According to HISS, an Au-for-Mo substitution (AuMo) in MoO3-II in P21/m, monoclinic (sublattice concentration 1/8) has a calculated widest band gap in the vicinity of the Fermi level of 2.558 eV, a calculated occupied-unoccupied gap of 2.558 eV, a total magnetization of the cell of 1 μB and a maximum site-projected spin moment of 0.912 μB. Experimentally, undoped MoO3 (orthorhombic alpha-MoO3, Pnma) has a band gap of 3.2 eV.
According to DFT-HSE06, Ge2Mn2Yb(100) surface in I4/mmm, tetragonal (3.9 Å slab) has a D(E) averaged from about 0.2 eV below to about 0.2 eV above E_F of 0.309 states/eV per atom, a spin polarisation near the Fermi level of 40.16 % and a maximum site-projected spin moment of 3.830 μB.